Calculated properties

With r2SCAN+rVV10, we obtain for CuHgInTe₃ (C222) a net magnetic moment μ of 0.00 Bohr magnetons per atom. Calculations on HfSn (P2₁3) with r2SCAN+rVV10 yield a cell volume per atom of 22.2 Å^3/atom. Experiment gives it a volume of 21.88 Å³/atom (diffraction). With r²SCAN, we obtain for Hf₃BN₂ (P-3m1) a cell volume per atom of 12.4 Å^3/atom. With r²SCAN, we obtain for Pr3SbO7 (Cmcm) a bulk modulus K of 137 GPa. With r²SCAN, we obtain for a LiSr₃TaO₆(10-11) slab (R-3c) (remark: may be polar) a surface energy of 1.15 J/m2. With PBEsol, at the ground state's structure, we obtain for La₄Ga₂O₉ (P2₁/c) (site: La4) an estimated EC − E_5d(Ce³⁺) of -0.05 eV. With GGA-PBEsol, we obtain for EuRh₃B (Pm-3m) a Hubbard-I promotion energy of an f electron into empty conduction states of 5.7 eV. With HSE06, as a correction to r2SCAN, we obtain for a Ge₂Ta₂O₇(0 1 0) slab (Cmc2₁) (remark: about 1.0 eV more on a face of like energy; the crystal distorts in a learned potential) an electron affinity (EA) from the HSE06 hybrid functional of 2.72 eV and a HSE06 ionisation potential (IP) for the lowest-energy facet of 5.78 eV. With r2SCAN with the RPA's correction, we obtain for a neutral N vacancy in HfZr4N5 (I4/m) a RPA-corrected nitrogen vacancy formation energy of 3.33 eV. With r²SCAN, we obtain for Mn₄FeAl₅ (P4/mmm) a bulk modulus K of 104 GPa. Calculations on a CaMgPd(1 0 1) slab (Pnma) with RPBE yield a RPBE ΔE_ads(*O) of -1.96 eV, a RPBE ΔE_ads(*C) of 3.25 eV and a RPBE adsorption energy difference E_ads(C) − E_ads(O) of 5.208 eV. Calculations on beta-Tl₃VO₄ with HSE yield a calculated smallest direct band-gap energy Eg,dir of 3.82 eV, a density of 7.31 g/cm^3 and an energy above the convex hull of competing phases of 22 meV atom⁻¹. With HSE, we obtain for TiGeO₄ (Cmmm) a calculated smallest direct band-gap energy Eg,dir of 2.97 eV, a density of 5.20 g/cm^3 and an energy above the convex hull of competing phases of 24 meV atom⁻¹. With r2SCAN+rVV10, we obtain for the (112) surface of Ag5Cd3 (C2/m) an electron work function of 4.52 eV. Calculations on ZrNbTe4 (C2/m) with r2SCAN+D4 (remark: the magnetic order is undecided) yield a maximum magnetic moment on an individual atom of 0.24 μ_B, a magnetization of 0.02 T, a magnitude of the spin polarization at the Fermi level of 18 % and an energy of the lowest non-ferromagnetic order relative to the ferromagnetic state of -1 meV per magnetic atom. Calculations on ordered Ba₀.₂₅Sr₀.₇₅SnO₃ (Pm) with r²SCAN yield an enthalpy of formation of -2.47 eV per atom. With r2SCAN+U, we obtain for Bi3V16O32 (P1) a bulk modulus K of 151 GPa. With r²SCAN, we obtain for MgNi₄O₅(O₂)₂ (P2/c) a cell volume per atom of 12.2 Å^3/atom. Calculations on Ti5Sn3 (P63/mcm) with LDA yield an elastic shear modulus of 55 GPa and an E-modulus of 144 GPa. Calculations on a Hf₃Re(0 1 0) slab (Immm) with GGA-PBEsol yield a surface energy of 2.08 J/m2. Calculations on BiInO₂ (Imma) with r2SCAN+rVV10 yield an average surface energy of the equilibrium crystal shape of 0.44 J/m2, a fraction of the Wulff shape covered by the predominant {hkl} family of 35 %, a flatness of the equilibrium crystal habit of 1.56, an elongation of the equilibrium morphology of 1.44, a sphericity of the equilibrium crystal shape of 0.86 and an energy of formation for a particle 5 nanometres in size of -1.077 eV per atom. Calculations on Cu₂Sn (P4/nmm) with r2SCAN+rVV10 yield an elastic shear modulus of 41 GPa and an E-modulus of 109 GPa. With r2SCANh, we obtain for Zn₁₆Hf₇MoO₃₂ (C2/m) a density of 6.83 g/cm^3 and an energy above the convex hull of competing phases of 77 meV atom⁻¹. With r2SCAN+U, we obtain for NaSr₇Cu₈O₁₆ (I4/mmm) a cell volume per atom of 13.0 Å^3/atom. With r²SCAN, we obtain for YSb₃Te₆ (P2₁/m) a density of 5.85 g/cm^3, an energy above the convex hull of competing phases of 32 meV atom⁻¹ and an energy of cohesion of 3.02 eV per atom. With r²SCAN, we obtain for the (001) surface of Pr3Cu4Si4 (Immm) a surface energy of 1.42 J/m2. Calculations on Ga₇Rh₈RuF₄₈ (R-3) with r2SCAN0 (remark: the magnetic order is undecided) yield a net magnetic moment μ of 0.02 Bohr magnetons per atom. Calculations on Gd₂Co₂AlC (Immm) with r²SCAN yield an enthalpy of formation of -0.34 eV per atom. Calculations on MgHgO2 (R-3m) with r²SCAN yield a density of 8.00 g/cm^3, an energy above the convex hull of competing phases of -2 meV atom⁻¹ and an energy of cohesion of 3.65 eV per atom. With r²SCAN, we obtain for La₂Ir₂Be (C2/c) a bulk modulus K of 102 GPa. Calculations on RbAgSn₃ (I4mm) with r2SCAN+rVV10 yield an enthalpy of formation of -0.17 eV per atom. With r²SCAN, we obtain for the (10-17) surface of Rh2PtSn4 (R-3m) a surface energy of 1.02 J/m2.